monoclinic V₂NbTaO₁₀ (Pm, No. 6)
functional: r2SCAN meta-GGA
theoretical energy gap: 0.9 eV

Zn2ZrTiO6 (C2/m), +1% biaxial strain in the (001) plane
functional: DFT (PBE)
theoretical energy gap: 2.3 eV

tetragonal PbFI (P4/nmm, No. 129)
functional: HSE06@PBE
theoretical energy gap: 2.7 eV

orthorhombic BC₂N (P222₁, No. 17), at 6 GPa
functional: GW (G0W0@PBE)
theoretical energy gap: 3.6 eV
measured: BC2N (phase not stated) at ambient pressure: band gap = 2.0 eV

ordered In₀.₇₅Ga₀.₂₅S, ultrathin sheet, biaxially strained in plane by -1%
functional: PBE+D3
theoretical energy gap: 2.2 eV

tetragonal ordered Cd₀.₅Hg₀.₅Se (P4̄m2, No. 115)
functional: PBE0
theoretical energy gap: 1.2 eV

rhombohedral TaHfSi₂ (R3̄m, No. 166), uniaxial strain ε = +1% along [112̄0]
functional: LDA (VWN)
theoretical energy gap: 0.0 eV

defect chalcopyrite HgGa2Te4 (I-4)
functional: r2SCAN+rVV10
theoretical energy gap: 1.1 eV

h-scandium(III) nitride (P6₃/mmc, No. 194)
functional: HSE06 hybrid DFT
theoretical energy gap: 1.5 eV
measured: ScN (Fm-3m): band gap = 0.9 eV

monoclinic ordered ZnSe₀.₂₅Te₀.₇₅ (Pm, No. 6)
functional: HSE06@PBE
theoretical energy gap: 1.7 eV

Sn2SiGe3N8 (Cm)
functional: HSE06@PBE
theoretical energy gap: 2.3 eV

Ga6PN5 (P31m), +1% biaxial strain in the (0001) plane
functional: r2SCAN meta-GGA
theoretical energy gap: 1.7 eV

hexagonal HgCsBr₃ (P6₃mc, No. 186)
functional: r2SCAN meta-GGA
theoretical energy gap: 2.0 eV
measured: HgCsBr3 (trigonal noncentrosymmetric, P32): band gap = 3.0 eV (powder, UV-vis diffuse reflectance)

WMoSeTe3 (Pm)
functional: RPBE
theoretical energy gap: 0.0 eV

Nb₂CO₂, ultrathin sheet, biaxially strained in plane by +1%
functional: PW91
theoretical energy gap: 0.0 eV

RuO2 (P42/mnm)
functional: LDA (VWN)
theoretical energy gap: 0.0 eV
measured: band gap = 0 eV (a metal, no gap)

tetragonal TaAlPb₂O₆ (P4/mmm, No. 123), ε_biax = +0.5% in the (001) plane
functional: DFT (PBE)
theoretical energy gap: 1.5 eV

trigonal Ga₂InAlO₆ (P3̄m1, No. 164)
functional: HSEsol
theoretical energy gap: 3.8 eV

tetragonal Sn₂LaKO₆ (P4/mmm, No. 123), applied [110]–[001] shear of +4.5%
functional: r2SCAN meta-GGA
theoretical energy gap: 2.2 eV

TaNbC2 (Pmmn), on the lattice of TaNbN2
functional: r2SCAN+rVV10
theoretical energy gap: 0.0 eV

Na6CS (Pmmm)
functional: DFT (PBE)
theoretical energy gap: 0.0 eV

tetragonal TiZrCa₂O₆ (I4/m, No. 87)
functional: r2SCAN meta-GGA
theoretical energy gap: 3.4 eV

orthorhombic TaAlLi₄O₆ (Amm2, No. 38)
functional: PBE0@PBE
theoretical energy gap: 5.8 eV

tetragonal Hf₂PbBaO₆ (P4/mmm, No. 123), at 5 GPa
functional: GW (G0W0@PBEsol)
theoretical energy gap: 4.2 eV

hexagonal VInP₂Br₂ (P6̄m2, No. 187), in the InVP₂I₂ lattice
functional: DFT-LDA
theoretical energy gap: 0.0 eV

ordered MoTe₁.₅S₀.₅, ultrathin sheet
functional: HSE06@PBE
theoretical energy gap: 1.6 eV

tetragonal TaScBa₂O₆ (P4/mmm, No. 123), P4/mmm site ordering, fraction of unlike pairs = 33%
functional: DFT (PBEsol)
theoretical energy gap: 1.1 eV
measured: TaScBa2O6 (Fm-3m): band gap = 4.66 eV (powder, diffuse reflectance)

B1 calcium monotelluride, uniaxial strain ε = +1% along [001]
functional: GW (G0W0@PBE)
theoretical energy gap: 2.8 eV
measured: unstrained CaTe (Fm-3m): optical gap = 4.1 eV

rhombohedral TaYC₂ (R3̄m, No. 166)
functional: DFT-LDA
theoretical energy gap: 0.0 eV

NbMoN2 (P63/mmc)
functional: PW91
theoretical energy gap: 0.0 eV

orthorhombic Zr₂SnBaO₆ (Pmm2, No. 25), ε_biax = -2.4% in the (010) plane
functional: HSE06@PBE
theoretical energy gap: 4.1 eV

Zn7S4Se3 (R3m), R3m order with 14% unlike pairs
functional: DFT-LDA
theoretical energy gap: 1.3 eV